First-principles data

formula & space group & case & functional & remark & result & measured \\
\hline
LiInO2 & I41/amd, No. 141 & (001) face, 4.8 Å film & HSE06@PBE & - & calculated bandgap energy 2.06 eV & LiInO2 (I41/amd): optical gap 4.0 eV (from a Tauc plot, at an unstated temperature, by diffuse reflectance, on a powder) \\
Sn3Ge & P-4m2, No. 115 & - & DFT-PBEsol & - & density of states within about 0.4 eV of the Fermi energy 0.100 states/eV per atom; alloy formation energy referenced to the Fd-3m phases of germanium and tin 30.91 meV per atom & - \\
SnGe3 & R3m, No. 160 & - & DFT (LDA) & doubtful: it includes the strain energy of another functional's geometry & formation energy 0.04 eV atom⁻¹ & - \\
half-Heusler ZrCoSb & - & Sn at the Sb position (SnSb), 1 in 8 & DFT-PBE & doubtful: it includes the strain energy of another functional's geometry & ΔE_sub 0.99 eV & - \\
MnCl3 & P3212, No. 153 & - & DFT-HSE06 & not the ground state & calculated bandgap energy 1.53 eV & - \\
Hf5AlN8 & Pm & close pair & vdW-DF-C09 & doubtful: it includes the strain energy of another functional's geometry & pair interaction energy (negative = attractive) 0.271 eV & - \\
In2Ga4PSb5 & Pm, No. 6 & Te at the Sb position (TeSb) (site 2 of 5), 1 in 10 & r2SCAN+SOC & doubtful: it includes the strain energy of another functional's geometry & ΔE_sub 0.16 eV & - \\
Au3CuSn4 & P-3m1 & (10-10) surface, 7.4 Å film & DFT-PBEsol & - & average nearest-neighbour interatomic distance 2.681 Å; film thickness measured between the outermost atomic centers 5.863 Å; shortest interatomic distance 2.599 Å & - \\
InGaPAs & R3m, No. 160 & (11-20) face, 4.1 Å film & PET-MAD-S 1.6 (machine-learned potential) & - & surface energy 0.56 J m-2 & - \\
Mn3AlC & Pm-3m, No. 221 & - & DFT (LDA) & - & density of states within about 0.4 eV of the Fermi energy 1.049 states/eV per atom; spin polarisation near the Fermi level -30.50 %; largest on-site spin moment 1.563 μ_B & ordered moment 1.25 μB (perovskite type, for Mn) \\
Sn2S3Se & P3m1, No. 156 & neutral S self-interstitial (S_i), under +1% of biaxial strain in the (0001) plane, 24-atom cell, from the pure elements & MACE-MPA-0 (machine-learned potential) & doubtful: it includes the strain energy of another functional's geometry & energy of formation 1.80 eV & - \\
HfRh3 & Pm-3m & Mo substituting for Hf, 1 in 8 & DFT-PBE & - & density of states within about 0.4 eV of the Fermi energy 0.830 states/eV per atom & - \\
TiSiN2O & Cc, No. 9 & - & TPSS & - & calculated bandgap energy 2.59 eV & - \\
Pb6S3SeTe2 & C2/m, No. 12 & (100) face, 6.6 Å film & DFT-PBE & doubtful: the gap is so narrow that the bands may be crossed or inverted & calculated direct band gap 0.305 eV & - \\
HfWO5 & Pm, No. 6 & - & DFT-r2SCAN & - & average electron effective mass 0.74 m_e & - \\
Ga3Ge2 & R-3m, No. 166 & neutral vacancy on the Ga sublattice (VGa) (next to 6 Ga and 6 Ge), 35-atom cell & RPBE & - & density of states within about 0.4 eV of the Fermi energy 0.422 states/eV per atom & - \\